{"compound": "BaZnAsF", "space_group": "P4/nmm", "experiment": "Debye temperature 292 K (polycrystal, calorimetric, T^3 term of the low-temperature specific heat)", "method": "LDA", "elastic constant C33 [GPa]": 89.20, "elastic constant C44 [GPa]": 40.48, "Poisson's ratio (Hill average)": 0.272, "longitudinal speed of sound in a polycrystal [km/s]": 4.358, "transverse speed of sound in a polycrystal [km/s]": 2.441, "elastic Debye temperature [K]": 298.2}
{"compound": "YCd4PO4", "space_group": "P4/mmm", "method": "r2SCAN", "elastic constant C33 [GPa]": 154.9, "elastic constant C44 [GPa]": 32.41, "Poisson's ratio (Hill average)": 0.322, "longitudinal speed of sound in a polycrystal [km/s]": 4.909, "transverse speed of sound in a polycrystal [km/s]": 2.516, "elastic Debye temperature [K]": 330.1}